First-principles data

With SevenNet-l3i5 (machine-learned potential), we obtain for Zn2Cu3S5 (space group I4/mmm, no. 139) a volume of 15.6 Å³/atom. With PET-OMAD-S (machine-learned potential), we obtain for 4H-SiC (space group P63mc) (-1% biaxial strain in the (0001) plane) a volume of 10.2 Å³/atom. When unstrained SiC (R3m) is measured, the volume is 10.33 Å³/atom (diffraction). With SevenNet-0 (machine-learned potential), we obtain for AuPd6Al (space group P4/mmm, no. 123) a volume of 15.6 Å³/atom. With GGA-PBEsol, we obtain for NiCo7 (space group Pmm2, no. 25) ((001) biaxial strain, ε = +0.75%) a volume of 10.4 Å³/atom. Calculations on B1 PbS with GGA-PBEsol yield a volume of 25.6 Å³/atom. As measured, it has a volume of 26.15 Å³/atom (diffraction). With MACE-MPA-0 (machine-learned potential), we obtain for In2B5AlN8 (space group P3m1, no. 156) ((0001) biaxial strain, ε = -1%) a volume of 8.5 Å³/atom. Calculations on Al3YLa2O9 (space group Cmmm, no. 65) ((001) biaxial strain, ε = -1.6%) with MACE-MPA-0 (machine-learned potential) yield a volume of 10.6 Å³/atom. Calculations on Na3BrI2 (space group P-3m1) (+2% biaxial strain in the (0001) plane) with PET-OMAD-S (machine-learned potential) yield a volume of 31.2 Å³/atom. Calculations on Fe5Co3 (space group Im-3m) with EAM (force field) yield a volume of 11.4 Å³/atom. With EAM (force field), we obtain for Al3Zr4 (space group P6/mmm, no. 191) ((0001) biaxial strain, ε = -2.4%) (remark: doubtful: it relaxed to a cell whose proportions differ from the given one's by over 8%) a volume of 20.0 Å³/atom. With PET-OMat-S (machine-learned potential), we obtain for TaWNi6 (space group P-6m2) (-2.4% biaxial strain in the (0001) plane) a volume of 11.7 Å³/atom. Calculations on In3B3P4As2 (space group Cm, no. 8) with GGA-PBE yield a volume of 19.5 Å³/atom. With GGA-PBE, we obtain for ordered HgS0.25Se0.25Te0.5 (space group Pmm2, no. 25) a volume of 26.0 Å³/atom. With PET-OMAD-S (machine-learned potential), we obtain for BiTlSe2 (space group R-3m, no. 166) ((0001) biaxial strain, ε = -2.4%) a volume of 28.1 Å³/atom. Calculations on SrCaRu2O6 (space group I-42m) (+3% uniaxial strain along [100]) with GGA-PBE yield a volume of 12.2 Å³/atom. Calculations on Ge3Si5 (space group Amm2) (-0.8% uniaxial strain along [010]) with Tersoff (force field) yield a volume of 20.9 Å³/atom. Calculations on CuAu-ordered In0.5Ga0.5Sb (space group P-4m2, no. 115) with CHGNet 0.3.0 (machine-learned potential) yield a volume of 33.2 Å³/atom. Calculations on Mo3AgS3 (space group P63/m) with DFT-LDA yield a volume of 16.6 Å³/atom. With PET-OMat-S (machine-learned potential), we obtain for La2Se2HI (space group Pmm2, no. 25) a volume of 28.9 Å³/atom. With r²SCAN, we obtain for ordered Sn0.125Si0.375Ge0.5 (space group Pmm2, no. 25) a volume of 22.9 Å³/atom. Calculations on NbCo2Ti (space group P4/mmm, no. 123) with GGA-PBEsol (remark: not the ground state) yield a volume of 13.4 Å³/atom. Calculations on alpha-LiAlO2 (space group R-3m) with DFT-LDA yield a volume of 7.8 Å³/atom. As measured, LiAlO2 (P41212) has a volume of 10.52 Å³/atom (diffraction). Calculations on La2NAs (space group P3m1, no. 156) with BLYP yield a volume of 31.2 Å³/atom. With PET-OMat-S+D3(BJ) (machine-learned potential), we obtain for ordered Mo0.75W0.25Se2 (space group Imm2, no. 44) ((010) biaxial strain, ε = +1.2%) a volume of 20.2 Å³/atom. Calculations on ordered Ga0.75Al0.25P0.75As0.25 (space group Cm, no. 8) ((010) biaxial strain, ε = +1.5%) with GGA-PBEsol yield a volume of 21.2 Å³/atom. Calculations on SnCu3 (space group Pmmn, no. 59) (external pressure of 3 GPa) with MACE-MPA-0 (machine-learned potential) yield a volume of 14.1 Å³/atom. When SnCu3 (Pmmn) at ambient pressure is measured, the volume is 14.05 Å³/atom (diffraction). With MACE-MPA-0 (machine-learned potential), we obtain for HgK (space group P-1, no. 2) ((001) biaxial strain, ε = +3%) a volume of 41.4 Å³/atom. Experiment gives unstrained HgK (P-1) a volume of 36.73 Å³/atom (diffraction). Calculations on beta-GaN with DFT-LDA yield a volume of 11.2 Å³/atom. Measurements on GaN (P63mc) find a volume of 11.52 Å³/atom (diffraction). With GGA-PBEsol, we obtain for SiO2 (space group I-4m2, no. 119) a volume of 21.2 Å³/atom. Experiment gives SiO2 (P3121) a volume of 12.62 Å³/atom (diffraction). With PET-OMAD-S (machine-learned potential), we obtain for MoVNbSc (space group Pm, no. 6) (uniaxial strain ∥ [100]: +0.75%) a volume of 16.4 Å³/atom. With PET-MAD-S 1.6 (machine-learned potential), we obtain for InGaTeSe (space group P2/m) (+1.6% uniaxial strain along [001]) a volume of 25.8 Å³/atom. Calculations on fcc Al with PBE+D3(BJ) yield a volume of 15.8 Å³/atom. In the lab, it shows a volume of 16.41 Å³/atom (diffraction).